Crystal	Symmetry	System	Theory	Remark	Volume [A^3/atom]	experimental value
4Hb-tantalum(IV) sulfide	P6_3/mmc	-	rev-vdW-DF2	-	19.0	TaS2 (Fmm2): volume 35.06 Å³/atom (diffraction)
Pt3Sn2S5Se5	P3m1	-	r²SCAN+D3(BJ)	-	21.8	-
beryllium diphosphide (BeP2)	P2_1/c	ε_biax = +0.5% in the (010) plane	DFT (PBEsol)	-	16.1	-
rock-salt NaCl	Fm-3m	-	vdW-DF2	-	23.1	volume 21.99 Å³/atom (293 K, diffraction)
Ti2WTa3C6	P-3m1	-	r2SCAN meta-GGA	-	10.7	-
UAs2	Pnma	-	MACE-MPA-0 (machine-learned potential)	-	21.5	UAs2 (P4/nmm): volume 21.15 Å³/atom (diffraction)
Ta2Se3	P2_1/m	-	HSE06 hybrid DFT	-	20.0	-
Sc3C	R-3c	-	r2SCAN meta-GGA	-	19.3	-
MgPd2Zn	P4/mmm	P4/mmm order with 67% unlike pairs	SevenNet-0 (machine-learned potential)	-	15.2	-
In3GaS4Te2	Cm	-	DFT (PBEsol)	-	28.4	-
Mn2GeSe4	I-42m	under uniaxial strain of -1.6% in the [001] direction	MACE-MPA-0 (machine-learned potential)	-	26.4	unstrained Mn2GeSe4 (Pnma): volume 23.35 Å³/atom (diffraction)
Pt2SnHfSe8	P2/m	ε_biax = +1.5% in the (001) plane	rev-vdW-DF2	-	23.6	-
ferroelectric LiTaO3	R3c	+1% uniaxial strain along [1-100]	DFT (PBEsol)	-	10.6	unstrained LiTaO3 (R3c): volume 10.57 Å³/atom (293 K, diffraction)
diplatinum silicide (Pt2Si)	I4/mmm	-	r2SCAN meta-GGA	-	15.4	volume 15.49 Å³/atom (diffraction)
Al3Mo2	I4/mmm	ε_biax = -2.4% in the (001) plane	PET-MAD-S 1.6 (machine-learned potential)	-	14.9	-
γ-Ni3Mo	-	-	EAM (force field)	doubtful: it relaxed to a cell whose proportions differ from the given one's by over 8%	12.0	volume 11.90 Å³/atom (diffraction)